## KLuCdPo3 (Cmcm)
r2SCAN+rVV10 results
mean electron mass: 0.19 electron masses

## hexagonal Rb2Te (rubidium telluride) (No. 194)
r2SCAN meta-GGA results
volume: 42.8 Å³ per atom

## tetragonal MnPt4 intermetallic (No. 87)
r2SCAN meta-GGA results
energy of formation: -0.35 eV per atom

## orthorhombic B2Be2O7Th (No. 31)
GGA-PBEsol results
net moment: 0.00 μB per atom

## tetragonal BaPdSi3 (barium palladium silicide) (No. 107)
r2SCAN meta-GGA results
energy of formation: -0.50 eV per atom

## rhombohedral HNaTe (No. 160)
HSE06 hybrid DFT results
theoretical least direct gap: 3.23 eV

## Li4Zn7Sn3P10 (C2)
r2SCAN+rVV10 results
volume: 18.9 Å³ per atom

## SrGaSn (P3m1)
r2SCAN meta-GGA results
volume: 28.8 Å³ per atom
expt.: SrGaSn (P63/mmc): volume 27.91 Å³/atom (diffraction)

## rhombohedral GeSe
r2SCAN+rVV10 results
mean electron mass: 0.24 electron masses

## rhombohedral Al2K2O7Sb2 (No. 166)
r2SCAN meta-GGA results
highest vibration at Γ, without the longitudinal shift: 1035 cm⁻¹
frequency of the strongest infrared line: 734 cm⁻¹
share of the strongest infrared line in the strength of all: 59 %
strength of the strongest infrared line: 4176 km/mol per formula unit
strength per volume of all the infrared lines: 30.42 km/mol per Å³

## trigonal La5Mg intermetallic (No. 164)
r2SCAN meta-GGA results
energy of formation: 0.02 eV per atom

## LuThB4 (P6/mmm)
GGA-PBEsol results
volume: 12.0 Å³ per atom

## Sr4Cu3Ga (P-6m2), wavelength: 555, thickness: 10
PBEsol, for the best-conducting or the mean polarisation results
energy of the lowest plasmon for the best-conducting or the mean polarisation: 7.39 eV

## rhombohedral Li3O12P3V2
r2SCAN+U results
density: 2.99 g/cm³
energy above competing phases: 6 meV/atom

## orthorhombic Fe3Pt2Al intermetallic (No. 65)
r2SCAN+rVV10 results
density: 12.07 g/cm³
energy above competing phases: 92 meV/atom
cohesive energy: 5.53 eV/atom
states at Fermi level: 0.45 per eV per atom

## cubic NaMgCoH6 (sodium magnesium cobalt hydride) (No. 216)
r2SCAN meta-GGA results
density: 2.64 g/cm³
energy above competing phases: -21 meV/atom
cohesive energy: 2.69 eV/atom

## monoclinic B2BeO5Sn (No. 14)
r2SCAN meta-GGA results
theoretical band gap: 3.42 eV

## ZrGeO4 (I41/amd)
r2SCAN meta-GGA results
energy given off in reacting with ice: 0.00 eV per molecule

## cubic LuScRh2 intermetallic (No. 225)
r2SCAN meta-GGA results
energy of formation: -1.03 eV per atom

## monoclinic TlCuO (thallium copper oxide) (No. 11)
r2SCAN meta-GGA results
density: 8.15 g/cm³
energy above competing phases: 32 meV/atom
cohesive energy: 3.50 eV/atom
states at Fermi level: 0.01 per eV per atom

## monoclinic RbNaBr6 (rubidium sodium bromide) (No. 10)
r2SCAN meta-GGA results
theoretical band gap: 2.23 eV

## PbCrO4 (I41/amd)
the Wannier-Mott model (on r2SCAN's masses and permittivity) results
binding energy of the exciton by the Wannier-Mott model: 0.222 eV
radius of the exciton by the Wannier-Mott model: 6.7 Å

## orthorhombic Hg2Nb2O7 (mercury niobium oxide) (No. 46)
r2SCAN meta-GGA results
energy of formation: -2.00 eV per atom

## K2TeS2 (Imm2)
r2SCAN, of the electrons alone, at long wavelengths results
birefringence: 0.816
refractive index: 2.250